Crystal & Symmetry & Method & Volume [Å³/atom] & measured \\
\hline
B₄AlSb₃As₂ & Imm2 & PBE & 18 & - \\
θ-TaN & P-6m2 & r2SCAN & 11 & volume = 10.78 Å³/atom (diffraction) \\
Sc₂InN₃ & P3̄m1 & PET-OMAD-S+D3(BJ) (machine-learned potential) & 11 & - \\
antimony & Fm3̄m & r2SCAN & 27 & volume = 24.49 Å³/atom (diffraction) \\
Sn₅GeC₆ & P31m & LDA & 15 & - \\
CuSi₂N₃ & Cmc2₁ & PET-MAD-S 1.6 (machine-learned potential) & 10 & - \\
TaMoSe₄ & Cm & PBE+D3(BJ) & 20 & - \\
TaTiO₄ & Cmmm & BLYP & 12 & - \\
EuS & Fm-3m & PBEsol & 23 & volume = 26.58 Å³/atom (diffraction) \\
4H-Ge & P63/mmc & PET-MAD-S 1.6 (machine-learned potential) & 23 & Ge (Fd-3m): volume = 22.64 Å³/atom (298 K, diffraction) \\
GdTl₃ & Pm3̄m & MACE-MPA-0 (machine-learned potential) & 28 & volume = 25.79 Å³/atom (diffraction) \\
GeC₃ & P4̄m2 & LDA & 8 & - \\